According to PBE, GaMo₄Te₈ (F4̄3m) ((001) plane strained biaxially by -1%) has a magnetic moment per atom of 0.07 μB/atom. According to PBEsol, Cu₂AgNi (P2) ((001) plane strained biaxially by +1.5%) has a maximum first-shell Cu–neighbour separation r_max of 2.727 Å and a strain perpendicular to the (001) plane of -1.125 %. According to HSE06@PBE, Zn4SSe2Te (P3m1) (+0.8% biaxial strain in the (0001) plane) has a computed minimum direct energy gap of 1.230 eV. According to EAM (force field), Co2NiAl (Pmmm) (remark: doubtful: it relaxed to a cell whose proportions differ from the given one's by over 8%) has an isotropic shear modulus μ (Hill approximation) of 39.78 GPa, a polycrystalline Young's modulus (Hill) of 106.3 GPa, a νH of 0.336, a longitudinal sound velocity vl (polycrystalline) of 4.835 km/s, a polycrystalline shear wave velocity of 2.404 km/s and a Debye temperature from elastic constants of 348.2 K. At the LAK level, ordered LiFeP₀.₅As₀.₅ (P4mm) (antiferromagnetic order between adjacent (001) planes) (remark: doubtful: it includes the strain energy of another functional's geometry) shows an energy relative to the ferromagnetically initialized state of 3.49 meV per Fe atom. According to SevenNet-l3i5 (machine-learned potential), Nb₂TaZrN₄ (Pmm2) ((001) plane strained biaxially by +1.2%) has an atomic volume of 11.3 Å^3/atom. According to MACE-MPA-0 (machine-learned potential), TiRuSi₄ (R3̄m) has an atomic volume of 15.3 Å^3/atom. Measurements on TaN (ε, hexagonal, P-62m) find a band gap of 0 eV (a metal, no gap). At the PBEsol level, TaN (P6₃mc) shows a computed band gap of 0.00 eV. According to PBEsol, FePtNiGa (F-43m) has a computed band gap of 0.00 eV. According to PBE, Zr₂HfCN₂ (C2/m) (remark: doubtful: it includes the strain energy of another functional's geometry) has an E_form of -1.53 eV atom⁻¹. Experiment gives unstrained CuAu (tetra-auricupride, P4/mmm) a density of 15.03 g/cm³. Experiment gives unstrained CuAu (P4/mmm) a = 2.8, c = 3.67 Å (diffraction). According to PBEsol, CuAu I ((001) plane strained biaxially by +0.5%) has a cell length a of 2.814 Å, a length of lattice vector c of 3.654 Å, a calculated density of 14.95 g/cm³, an average nearest-neighbor distance of 2.702 Å, a smallest first-neighbour distance of gold of 2.702 Å and a maximum first-shell Au–neighbour separation r_max of 2.814 Å. When CuSbS2 (orthorhombic chalcostibite, Pnma) is measured, the highest zone-centre phonon is 332 cm⁻¹ (film, Raman spectroscopy). According to PET-OMAD-S (machine-learned potential), CuSbS₂ (Amm2) (remark: without LO-TO splitting) has a maximum zone-center phonon frequency (no LO-TO splitting) of 283 1/cm. At the PET-OMat-S (machine-learned potential) level, TiNbSi₄ (C2/m) ((001) plane strained biaxially by +0.75%) shows an atomic volume of 14.9 Å^3/atom. According to PBEsol, NbTaN (Cm) ((001) plane strained biaxially by +0.8%) has an atomic volume of 13.3 Å^3/atom. According to PET-OMAD-S (machine-learned potential), Li₄Au₂GePb (R3m) has a K0 of 60 GPa. According to PBE, chalcopyrite MgSiN₂ (+1% strain along [001], no Poisson relaxation) has a harmonic mean of the directional hole effective masses of 1.489 m0. According to MACE-MPA-0 (machine-learned potential), 3C-SiC (F-43m) (+2.4% uniaxial strain along [001]) has an energy difference ΔE with respect to the unstrained lattice of 4.656 meV atom⁻¹ and a stress along the uniaxial loading direction (positive for tension) of 6.008 GPa. According to PET-MAD-S 1.6 (machine-learned potential), Co₃S₄ (Fd3̄m) ([001] axis strained uniaxially by +1.6%) has an energy difference ΔE with respect to the unstrained lattice of 2.182 meV atom⁻¹ and a stress along the uniaxial loading direction (positive for tension) of 3.018 GPa. Measurements on Si3N4 (P31c) find a highest zone-centre phonon of 1034 cm⁻¹ (powder, Raman spectroscopy at room temperature). According to PBEsol, α-Si₃N₄ (remark: without LO-TO splitting) has a maximum zone-center phonon frequency (no LO-TO splitting) of 1013 1/cm. When NaOH (Cmcm) is measured, the density is 2.03 g/cm³. According to PBEsol, monoclinic NaOH has a cell length a of 3.416 Å, a unit-cell edge length b of 3.380 Å, a length of lattice vector c of 5.691 Å, a calculated density of 2.113 g/cm³, an average nearest-neighbor distance of 1.427 Å and a lattice angle β of the conventional cell of 106.9 deg. According to PBE, BiLiSe₃ (R3̄c) has an E_form of -0.25 eV atom⁻¹. When SnSSe (alloy, P-3m1) is measured, the band gap is 1.59 eV (nanostructure, diffuse reflectance). At the GW (G₀W₀@PBE) level, SnSSe (P3̄m1) ((0001) plane strained biaxially by +1.5%) shows a computed band gap of 1.20 eV. According to LDA, ordered PbZr₀.₅Ti₀.₅O₃ (Pmm2) ([001] axis strained uniaxially by +1%) (remark: doubtful) has a harmonic mean of the directional hole effective masses of 0.537 m0. At the PET-OMAD-S (machine-learned potential) level, ordered Ba₀.₅Sr₀.₅TiO₃ (Pm) (at a pressure of 6 GPa) (remark: doubtful) shows an atomic volume of 11.8 Å^3/atom. According to PBE, MoReAg₂O₆ (R3̄) has an E_form of -1.18 eV atom⁻¹. At the WC level, a 2D slab of ordered InTe₀.₂₅Se₀.₅S₀.₂₅ (remark: doubtful) shows an ionization potential of 5.62 eV. According to PBEsol, AlAuCu₂ (Fm3̄m) (at a pressure of 5 GPa) has a cell length a of 5.949 Å, a calculated density of 11.07 g/cm³, an average nearest-neighbor distance of 2.576 Å, a smallest first-neighbour distance of copper of 2.576 Å, a maximum first-shell Cu–neighbour separation r_max of 2.576 Å and a ΔV/V0 of -2.943 %. According to PBE, IrPd (R3̄m) ((0001) plane strained biaxially by -2.4%) has a computed band gap of 0.00 eV. At the WC level, Nb₂Ta₄C₃N₃ (P6̄2m) shows a computed band gap of 0.00 eV. According to PBEsol, ordered Hf₀.₅Ti₀.₅WN₂O₂ (Cm) (in the HfZrW₂N₄O₄ lattice) has an average nearest-neighbor distance of 1.918 Å and a mean distance d_avg of the 6 nearest atoms from the Ti site of 2.133 Å. At the PET-OMAD-S (machine-learned potential) level, ordered MoS₀.₅Te₁.₅ (P3m1) (P3m1 site ordering, fraction of unlike pairs = 18%) (remark: doubtful: it includes the strain energy of another functional's geometry) shows an E_rel (reference: P3m1 ordering, 22% unlike pairs) of -0.873 meV atom⁻¹. At the LDA level, zinc-blende GaBi (F-43m) (at 2 GPa) (remark: without LO-TO splitting) shows a maximum zone-center phonon frequency (no LO-TO splitting) of 201 1/cm.